crystal & space group & theory & result & experimental value \\
\hline
SrPbHf2O6 & Imm2 & r2SCAN+rVV10 & density 9.07 g/cm³; cohesive energy 6.82 eV/atom & - \\
BeGeS$_3$ & P2$_1$ & hybrid DFT (HSE06) & calculated least direct gap 3.25 eV & - \\
ordered PbTe$_{0.5}$Se$_{0.5}$ & R-3m & hybrid DFT (HSE06) & calculated band gap 0.9 eV & PbTe0.5Se0.5 (alloy, Fm-3m): band gap = 0.3 eV (300 K, optical gap) \\
LiCo$_2$F$_8$ & P-1 & r2SCAN+U & density 3.59 g/cm³; energy above competing phases 45 meV/atom & - \\
BaAuAlSi$_2$ & Imm2 & DFT (r2SCAN) & volume 21 Å³ per atom & - \\
NaNbN$_2$ & I4$_1$/amd & DFT (r2SCAN) & density 5.39 g/cm³; cohesive energy 5.06 eV/atom & - \\
CaCuSi & P-6m2 & DFT (r2SCAN) & volume 20 Å³ per atom & - \\
LiBeN & P63/mmc & DFT (PBE) & net moment 0.0 μB per atom & - \\